Compound	Symmetry	Functional	Net moment [μB/atom]	expt.
Au₂Y₇Te₂	Imm2	r²SCAN	0.2	-
GdSnO	P4/nmm	r²SCAN	0.0	-
Ti₅S₈	C2/m	r²SCAN	0.0	-
RhNiSr₃O₆	R3̄c	r²SCAN	0.1	-
CrSnSe4	C2/m	r2SCAN+rVV10	0.0	-
3R-niobium diselenide	R3m	r2SCAN+rVV10	0.3	-
Mn₄BaO₈	I4/m	r²SCAN	0.0	-
CrO2	Pnma	r2SCAN+U	0.7	CrO2 (P42/mnm): saturation moment per atom = 0.69 μB (low-temperature saturation value)
Ti₄FeS₈	C2/m	r²SCAN	0.2	-
GaNi₂O₄	Fd3̄m	r2SCAN+U	0.4	-
NiFeP	P6̄2m	r²SCAN	0.0	-
Ni₂Ag₂AsO₆	C2/m	r²SCAN	0.3	-
V₂CaO₄	P2₁/c	r2SCAN+U	0.0	-
Ni₃Fe₅	Cmmm	r²SCAN	2.1	Fe0.625Ni0.375 (alloy): saturation moment per atom = 1.914 μB (2 K, mean moment, mainly fcc)
CaLaCu	I4mm	r2SCAN+rVV10	0.2	-
Cr₅ZrP₃	P2₁/m	r²SCAN	0.0	-
inverse spinel ferroferric oxide	-	r²SCAN	0.6	saturation moment per atom = 0.6 μB (0 K)
NiAs-type iron monoantimonide	-	r²SCAN	0.0	-
Gd2Zr2O7	Fd-3m	r²SCAN	0.0	-
Ba₂YbB₂O₆Cl	P2₁/m	r²SCAN	0.1	-
Ge₂VI₆	C2/m	r2SCAN+U+rVV10	0.3	-
FeSr₂O₃F	P4/nmm	r2SCAN+U	0.0	-
GdPt2Sn	P63/mmc	r²SCAN	1.8	-
Ca4Fe9O17	C2	r²SCAN	0.5	-
V₂CrTe₆	C2/m	r2SCAN+rVV10	0.6	-
BaCoF4	Cc	r2SCAN+U	0.0	-
RhCoCa₃O₆	R3̄c	r²SCAN	0.4	saturation moment per atom = 0.3636 μB (in a saturating field, field-induced saturation magnetisation)
Mn₂GeO₄ (manganese orthogermanate)	Pbam	r2SCAN+U	0.0	-
Ba2Mn2Sb2O	P63/mmc	r2SCAN+rVV10	0.0	-
Mn₂YbSi₂	I4/mmm	r²SCAN	0.0	-
NpBr2F	R3m	r2SCAN+rVV10	1.0	-
Cr₂Hf₂C₃	C2/m	r²SCAN	0.0	-